How well do first-principles methods describe NaY3SiS7 (P63)?

Density. Calculations give 3.66 g/cm³ with DFT (r2SCAN), 3.71 g/cm³ with r2SCAN+rVV10 and 3.67 g/cm³ with r2SCANh. Measurements give 3.821 g/cm³ (hexagonal, single crystal, X-ray density).

Lattice constant c. Calculations give 5.688 Å with hybrid DFT (HSE06). In the lab it is 5.706 Å (diffraction).

Volume. Calculations give 20.22 Å³/atom with r2SCAN+rVV10, 20.42 Å³/atom with r2SCANh and 20.49 Å³/atom with DFT (r2SCAN). In the lab it is 19.64 Å³/atom (diffraction).

Lattice constant a. Calculations give 9.934 Å with hybrid DFT (HSE06). In the lab it is 9.766 Å (diffraction).